Calculated properties

formula	symmetry	system	observed	functional	result
NaPO₃	R-3c	(0001) biaxial strain, ε = -1.5%	-	RPBE	computed minimum direct band gap 4.095 eV
Pb	Fm-3m	-	volume = 30.33 Å³/atom (diffraction)	LAK	average volume per atom 35 A^3/atom
Gd3ZnC	Pm-3m	-	-	SevenNet-0 (machine-learned potential)	average volume per atom 24 A^3/atom
Ni₉LaSi₄	I4/mcm	-	volume = 12.71 Å³/atom (diffraction)	GGA-PBE	average volume per atom 13 A^3/atom
NbKS₃	R3m	-	-	DFT-LDA	E_f -1.2 eV/atom
Mg2Cd3Sn3O8	C2	-	-	HSE06@PBE	computed band-gap energy 1.4 eV
CuMgO₂	P-6m2	-	-	GGA-PBE	crystallographic density D_x 4.435 g cm⁻³; average nearest-neighbor distance 2.040 angstrom; unit-cell edge length a 3.533 angstrom; unit cell dimension c 4.152 angstrom; smallest separation between any copper atom and another atom 2.040 angstrom
Zr₂Hf₃N₅	I4/mmm	shear strain of +2.25% between the [100] and [001] directions	-	r²SCAN	density of states within about 0.2 eV of the Fermi energy 0.298 states/eV per atom